When hafnium monosulfide (space group P6₃/mmc, No. 194) (using the TiS cell parameters) is calculated with r2SCAN meta-GGA, the lowest optical phonon at the zone centre (negative if imaginary) is 160.3 cm⁻¹. We ran DFT (PBEsol) on AuK₂Cs₃Sb₂ (space group R-3m, No. 166) and found that its lowest optical phonon at the zone centre (negative if imaginary) is 34.92 cm⁻¹, its mean electronic relative permittivity is 7.419 and its long-wavelength refractive index (mean over directions) is 2.724. We ran r2SCAN meta-GGA on LaBa₃O₄ (space group C2/m, No. 12) (biaxially strained by -4.5% in the (001) plane, cell otherwise fixed) and found that its lowest optical phonon at the zone centre (negative if imaginary) is 88.99 cm⁻¹. We ran DFT-LDA on Pb₂GeSn (space group P3m1, No. 156) (-2.4% (0001) biaxial strain) and found that its lowest optical phonon at the zone centre (negative if imaginary) is 21.96 cm⁻¹. We ran r²SCAN+D3(BJ) on Nb2S (space group P4/nmm) (+2% uniaxial strain along [110]) and found that its lowest optical phonon at the zone centre (negative if imaginary) is 67.03 cm⁻¹. We ran HSE06 hybrid DFT on AuLa₃S₆ (space group P-1, No. 2) (-1.2% (001) biaxial strain) and found that its lowest optical phonon at the zone centre (negative if imaginary) is 36.51 cm⁻¹. We ran r2SCAN meta-GGA on wurtz-stannite Cu₂MgSiS₄ (-3.6% (010) biaxial strain) and found that its lowest optical phonon at the zone centre (negative if imaginary) is 55.16 cm⁻¹, its mean electronic relative permittivity is 6.139 and its long-wavelength refractive index (mean over directions) is 2.478. We ran SevenNet-l3i5 (machine-learned potential) on Al₂Fe₂La₂C (space group C2/m, No. 12) and found that its lowest optical phonon at the zone centre (negative if imaginary) is 92.92 cm⁻¹. We ran DFT (PBEsol) on HfAg₂Sr₂Se₅ (space group C2/m, No. 12) and found that its lowest optical phonon at the zone centre (negative if imaginary) is 14.97 cm⁻¹. We ran HISS on SnCuTa (space group P6₃/mmc, No. 194) and found that its lowest optical phonon at the zone centre (negative if imaginary) is 70.21 cm⁻¹. When AlBNP (space group Pmm2, No. 25) (biaxially strained by -3% in the (010) plane, cell otherwise fixed) is calculated with HSE06 hybrid DFT, the lowest optical phonon at the zone centre (negative if imaginary) is 287.2 cm⁻¹. When Al5P2As3 (space group I-4m2) is calculated with DFT (PBEsol), the lowest optical phonon at the zone centre (negative if imaginary) is 74.46 cm⁻¹, the mean electronic relative permittivity is 9.008, the mean lattice thermal conductivity at 300 K is 35.86 W/(m K), the lattice thermal conductivity across the c axis at 300 K is 42.27 W/(m K), the mean lattice thermal conductivity at 300 K with a single isotope of each element is 35.86 W/(m K) and the long-wavelength refractive index (mean over directions) is 3.001. We ran r2SCAN meta-GGA on HgAg₂GeS₄ (space group I-42m, No. 121) (-1% (001) biaxial strain) and found that its lowest optical phonon at the zone centre (negative if imaginary) is 21.69 cm⁻¹. We ran HSE06 hybrid DFT on In₂La₃Si (space group P-3m1, No. 164) and found that its lowest optical phonon at the zone centre (negative if imaginary) is 56.38 cm⁻¹. We ran DFT (PBEsol) on CoAg3C6N6 (space group P-31m) and found that its lowest optical phonon at the zone centre (negative if imaginary) is 20.86 cm⁻¹, its mean electronic relative permittivity is 3.475, its long-wavelength refractive index (mean over directions) is 1.864 and its birefringence (extraordinary less ordinary index) is 0.145. When Y₄Ba₃O₉ (space group R-3, No. 148) (using the Ba₃In₄O₉ cell parameters) is calculated with DFT (PBEsol), the lowest optical phonon at the zone centre (negative if imaginary) is -169.9 cm⁻¹, the mean electronic relative permittivity is 4.398, the long-wavelength refractive index (mean over directions) is 2.097 and the birefringence (extraordinary less ordinary index) is 0.027. We ran DFT-LDA on CdBeSeTe (space group Pmm2, No. 25) (+1.5% (100) biaxial strain) and found that its lowest optical phonon at the zone centre (negative if imaginary) is 67.89 cm⁻¹. We ran DFT (PBEsol) on MoNi3 (space group P63/mmc) and found that its lowest optical phonon at the zone centre (negative if imaginary) is 130.2 cm⁻¹, its resistivity from phonons at 300 K (in the basal plane) is 22.69 μΩ cm, its resistivity from phonons at 300 K (along c) is 85.97 μΩ cm, its electron-phonon coupling constant λ is 0.422 and its electrons' mean free path at 300 K is 4.290 nm. We ran DFT (PBEsol) on ZnAu₃Sc₂ (space group P-3m1, No. 164) and found that its lowest optical phonon at the zone centre (negative if imaginary) is 34.69 cm⁻¹. We ran DFT (PBEsol) on W2N (space group P63/mmc) (+0.8% biaxial strain in the (0001) plane) and found that its lowest optical phonon at the zone centre (negative if imaginary) is 42.41 cm⁻¹. We ran r2SCAN meta-GGA on RbLiZnF6 (space group P312) (+1.5% uniaxial strain along [0001]) and found that its lowest optical phonon at the zone centre (negative if imaginary) is 65.12 cm⁻¹. We ran DFT (PBEsol) on Nb4WCr (space group P4/mmm) and found that its lowest optical phonon at the zone centre (negative if imaginary) is 53.73 cm⁻¹. We ran r2SCAN meta-GGA on hafnon (hafnium silicate) (under +1.5% shear between [110] and [001]) and found that its lowest optical phonon at the zone centre (negative if imaginary) is 146.0 cm⁻¹, its mean lattice thermal conductivity at 300 K is 19.34 W/(m K), its lattice thermal conductivity across the c axis at 300 K is 18.72 W/(m K), its lattice thermal conductivity along the c axis at 300 K is 20.60 W/(m K) and its mean lattice thermal conductivity at 300 K with a single isotope of each element is 19.47 W/(m K). As measured, unstrained HfSiO4 (I41/amd) has a thermal conductivity of 11 W/(m K) (polycrystal, 295 K). We ran r2SCAN meta-GGA on HfPt4 (space group I4/m) (on the lattice of VPt4) and found that its lowest optical phonon at the zone centre (negative if imaginary) is 120.2 cm⁻¹.